Simulation summary

According to r²SCAN+D4, cadmium silicon diphosphide chalcopyrite has a shear modulus of a randomly oriented polycrystal of 42.7 GPa, an isotropic modulus of elasticity E of 110 GPa, an isotropic Poisson's ratio of 0.286, a second-order elastic constant C11 of 130 GPa, a second-order elastic constant C12 of 61.1 GPa and a second-order elastic constant C13 of 69.2 GPa.
Experimentally, TmPO4 (I41/amd) has a Young's modulus of 162 GPa (polycrystal, 98% dense) and a Poisson's ratio of 0.303 (polycrystal, 98% dense). According to optB86b-vdW, zircon-type thulium(III) phosphate has a shear modulus of a randomly oriented polycrystal of 71.6 GPa, an isotropic modulus of elasticity E of 187 GPa, an isotropic Poisson's ratio of 0.304, a second-order elastic constant C11 of 301 GPa, a second-order elastic constant C12 of 33.4 GPa and a second-order elastic constant C13 of 102 GPa.
At the r²SCANh level, dipotassium magnesium dicarbonate (K2Mg(CO3)2) in R-3m shows a shear modulus of a randomly oriented polycrystal of 28.3 GPa, an isotropic modulus of elasticity E of 74.1 GPa, an isotropic Poisson's ratio of 0.309, a second-order elastic constant C11 of 182 GPa, a second-order elastic constant C12 of 55.8 GPa and a second-order elastic constant C13 of 31.8 GPa.
In the lab, VN (Fm-3m) shows a shear modulus of 159 GPa (isotropic average) and a Young's modulus of 380 GPa (cubic, 298 K). In the lab, VN (Fm-3m) shows a Poisson's ratio of 0.256 (film, VRH average of measured elastic constants), a C11 of 533 GPa (film, line-focus acoustic microscopy) and a C12 of 135 GPa (film, line-focus acoustic microscopy). At the PBE0 level, rock salt vanadium(III) nitride in Fm-3m shows a shear modulus of a randomly oriented polycrystal of 198 GPa, an isotropic modulus of elasticity E of 476 GPa, an isotropic Poisson's ratio of 0.205, a second-order elastic constant C11 of 646 GPa, a second-order elastic constant C12 of 80.5 GPa and a second-order elastic constant C13 of 80.5 GPa.
Experimentally, MoN (P63mc) has a shear modulus of 190 GPa (ultrasonic sound velocities). According to optB88-vdW, δ-MoN in P63mc has a shear modulus of a randomly oriented polycrystal of 205 GPa, an isotropic modulus of elasticity E of 512 GPa, an isotropic Poisson's ratio of 0.246, a second-order elastic constant C11 of 531 GPa, a second-order elastic constant C12 of 197 GPa and a second-order elastic constant C13 of 221 GPa.
At the DFT (PBEsol) level, ilmenite FeTiO3 in R-3 shows a shear modulus of a randomly oriented polycrystal of 62.4 GPa, an isotropic modulus of elasticity E of 170 GPa, an isotropic Poisson's ratio of 0.360, a second-order elastic constant C11 of 329 GPa, a second-order elastic constant C12 of 176 GPa and a second-order elastic constant C13 of 140 GPa.
Experiment gives ZrB12 (Fm-3m) a C11 of 443 GPa (low-temperature measurement) and a C12 of 129 GPa (low-temperature measurement). At the B3LYP level, zirconium dodecaboride (ZrB12) in Fm-3m shows a shear modulus of a randomly oriented polycrystal of 209 GPa, an isotropic modulus of elasticity E of 483 GPa, an isotropic Poisson's ratio of 0.158, a second-order elastic constant C11 of 436 GPa, a second-order elastic constant C12 of 135 GPa and a second-order elastic constant C13 of 135 GPa.
At the B3LYP level, rhenium tetraboride (ReB4) in P6_3/mmc shows a shear modulus of a randomly oriented polycrystal of 229 GPa, an isotropic modulus of elasticity E of 552 GPa, an isotropic Poisson's ratio of 0.204, a second-order elastic constant C11 of 587 GPa, a second-order elastic constant C12 of 109 GPa and a second-order elastic constant C13 of 117 GPa.